{"compound": "Ga3AlPAs3", "space_group": "Amm2", "method": "r2SCAN", "lattice parameter along the a axis [Å]": 3.972, "b [Å]": 7.943, "c-axis lattice parameter [Å]": 11.23, "mass density [g/cm^3]": 4.610, "average nearest-neighbor distance [Å]": 2.412}
{"compound": "beta-Nb2N", "method": "r2SCAN", "electrical resistivity at 300 K [μΩ cm]": 32.9, "measured": "Nb2N (β, hexagonal close-packed, P63/mmc): resistivity 142 μΩ cm"}
{"compound": "Al5N2P2As", "space_group": "Imm2", "method": "r2SCAN", "volume [A^3/atom]": 16.1}
{"compound": "Ga5P2AsSb2", "space_group": "I-4m2", "method": "HSE06", "calculated smallest valence-to-conduction band gap at the same k-point [eV]": 1.025, "hole effective mass (harmonic mean over directions) [m0]": 0.152}
{"compound": "SrCdO2", "space_group": "P4/mmm", "method": "HSE06", "calculated bandgap [eV]": 1.31}
{"compound": "Li2HgTe2", "space_group": "I4/mmm", "method": "r2SCAN", "E_onset (α = 10 μm⁻¹) [eV]": 2.631, "reflectance (589 nm) [%]": 24.08, "index of refraction n for 589 nm light": 2.912, "imaginary part of the refractive index at 589 nm": 0.197, "index of refraction n for 193 nm light": 1.468, "imaginary part of the refractive index at 193 nm": 1.996}
{"compound": "MgLaIrGe2 (magnesium lanthanum iridium germanide)", "space_group": "I-4m2", "method": "r2SCAN", "DOS near EF (about ±0.2 eV) [states/eV per atom]": 0.429, "polarization-averaged intraband plasma energy [eV]": 3.319, "basal-plane Drude plasma energy ħω_p [eV]": 3.310, "free-carrier plasma energy in the c direction [eV]": 3.337, "orientation-averaged ρλ product [10⁻¹⁶ Ω m²]": 21.98, "bulk resistivity × MFP, basal plane [10⁻¹⁶ Ω m²]": 22.38}
{"compound": "Sc2ZnGeN4", "space_group": "I-4", "method": "r2SCAN+D3(BJ)-ATM", "remark": "doubtful", "hole effective mass (harmonic mean over directions) [m0]": 3.301}
{"compound": "CdHgZn5Se7 (cadmium mercury zinc selenide)", "space_group": "R3m", "method": "MACE-MPA-0+D3(BJ) (machine-learned potential)", "lowest Γ-point phonon frequency excluding acoustic modes (imaginary reported as negative) [cm-1]": 17.61}
{"compound": "W2VC2Si", "space_group": "Amm2", "method": "optPBE-vdW", "remark": "doubtful: it includes the strain energy of another functional's geometry", "ΔEf [eV atom⁻¹]": -0.08}
{"compound": "Ag2CdGeSe2Te2", "space_group": "C2", "method": "PET-MAD-S 1.6 (machine-learned potential)", "volume [A^3/atom]": 29.2}
{"compound": "AuGaSTe", "space_group": "Cc", "method": "r2SCAN", "ΔEf [eV atom⁻¹]": -0.39}
{"compound": "Sr2AgSb", "space_group": "R-3m", "method": "MACE-MPA-0 (machine-learned potential)", "ΔEf [eV atom⁻¹]": -0.70}
{"compound": "BiInTe2", "space_group": "R-3m", "method": "r2SCAN", "volume [A^3/atom]": 33.7}
{"compound": "YZrF6 (yttrium zirconium fluoride)", "space_group": "Fm-3m", "method": "r2SCAN", "mass density [g/cm^3]": 3.104, "average nearest-neighbor distance [Å]": 2.109, "lattice parameter along the a axis [Å]": 8.570, "average distance from the Y site to its 6 nearest neighbors [Å]": 2.187}
{"compound": "BN", "space_group": "P-6m2", "system": "+1.5% [0001] uniaxial strain, lateral dimensions fixed", "method": "DD-PBE0", "calculated smallest valence-to-conduction band gap at the same k-point [eV]": 6.728, "measured": "BN (hexagonal (layered), P63/mmc): smallest direct gap 6.42 eV (film, 300 K, photocurrent excitation spectroscopy)"}